The (001) surface of Fe2Pt3Ni in P2/m (13.2 Å film) was studied in WC, where its near-Fermi-level density of states (DOS, window half-width ≈ 0.2 eV) equals 1.044 states/eV per atom, its near-E_F spin polarization equals -57.87 % and its highest spin magnetic moment among all atomic sites equals 3.142 μB.

Within EAM (force field), orthorhombic PdNi in #59 is found to have a bulk modulus K of 158 GPa.

Within r2SCAN, a neutral Ru vacancy in RuB2 in Pmmn (24-atom cell) is found to have a near-Fermi-level density of states (DOS, window half-width ≈ 0.4 eV) of 0.239 states/eV per atom.

Within PW91, neutral antisite Bi on the Sb sublattice (Bi_Sb) in trigonal In3SbBi2 in #156 (supercell of 24 atoms) (remark: doubtful) is found to have a near-Fermi-level density of states (DOS, window half-width ≈ 0.4 eV) of 0.088 states/eV per atom.

A slab model of the (110) surface of ZnS (film thickness ~10 Å) was studied in PBEsol, where its electron affinity (EA) equals 3.64 eV.

Within HSE06@PBE, a (001)-oriented surface of wulfenite (PbMoO4) in #88 (15.4 Å thin film) is found to have a computed minimum direct band gap of 4.223 eV.

As measured, Bi2OS2 (P4/nmm) has a band gap of 0.99 eV (tetragonal layered, CeOBiS2 type, powder, diffuse reflectance). Within HSE06@PBE, tetragonal Bi2OS2 in #129 is found to have a computed energy band gap of 1.17 eV.

trigonal ScGe2SbTe5 in #156 was studied in PBEsol0, where its computed widest band gap in the vicinity of the Fermi level equals 1.285 eV and its computed E_LUMO − E_HOMO equals 1.285 eV.

Within PBE, the orthorhombic W3Mo (010) surface in #71 (8.9 Å thin film) (remark: doubtful: it includes the strain energy of another functional's geometry) is found to have a surface energy γ of 3.30 J m⁻².

Within rev-vdW-DF2, a neutral Ag vacancy (V_Ag) in rhombohedral ReAg2Cl6 in #148 (supercell of 36 atoms) is found to have a computed widest band gap in the vicinity of the Fermi level of 0.378 eV and a computed E_LUMO − E_HOMO of 0.000 eV.

Within HSE06, an atomically thin sheet of TiMoSe4 is found to have a computed energy band gap of 0.00 eV.

As measured, LiNbO3 (R3c) has a bulk modulus of 112 GPa. Within PBEsol, ilmenite-type LiNbO3 in #148 is found to have a bulk modulus K of 89 GPa.

rhombohedral Pt3PdBi8 in #148 was studied in PBE, where its formation energy equals -0.23 eV per atom.

The (11-20) surface of delafossite AgInO2 in R-3m (8.2 Å film) was studied in LAK, where its electron affinity (EA) equals 4.33 eV.

the fluorite-type LuH2 (111) surface in #225 (11.6 Å thin film) was studied in r2SCAN+D3(BJ) (remark: doubtful: it includes the strain energy of another functional's geometry), where its surface energy γ equals 1.15 J m⁻².

Within HSE06@PBE, orthorhombic Sb2AsClBr2 in #31 (remark: doubtful: the cell's symmetry or starting geometry may have kept it from a lower structure) is found to have a computed energy band gap of 0.47 eV.

Within PBEsol, the hexagonal Ti3Ag (0001) surface in #194 (4.8 Å thin film) is found to have a surface energy γ of 1.87 J m⁻².

An atomically thin sheet of monoclinic MoSSe in #8 (N = 2 layers) was studied in PBE+D3(BJ) (remark: doubtful), where its electron affinity (EA) equals 4.04 eV.

Within optB88-vdW, the orthorhombic Ru2PtNi (110) surface in #47 (4.3 Å thin film) is found to have a surface energy γ of 2.18 J m⁻².

In the lab, Na3Bi (P63/mmc) shows a band gap of 0.36 eV (film, 1 layer, 5 K, scanning tunnelling spectroscopy). Within HSE06, hexagonal Na3Bi in #194 is found to have a computed minimum direct band gap of 0.239 eV.

Within vdW-DF-C09, the trigonal Nb2CN (11-20) surface in #156 (8.3 Å thin film) is found to have a workfunction of 3.78 eV.

Within LDA, orthorhombic TaNb3N4 in #25 is found to have a unit cell dimension a of 2.918 Å, a lattice constant b of 5.692 Å and a cell length c of 5.056 Å.

Within PBEsol, the tetragonal HfO2 (100) surface in #137 (3.6 Å thin film) (remark: doubtful: it includes the strain energy of another functional's geometry) is found to have a surface energy γ of 1.02 J m⁻².

When bulk ZrO2 (P21/c) is measured, the band gap is 5.5 eV. Within revPBE, the monoclinic ZrO2 (100) surface (5.1 Å thin film) is found to have a computed energy band gap of 3.40 eV.